{"compound": "chalcopyrite AgAlS2", "method": "r2SCAN", "calculated direct gap E_g^dir [eV]": 2.53, "experiment": "band gap = 3.19 eV (single crystal, 300 K, thermoreflectance)"}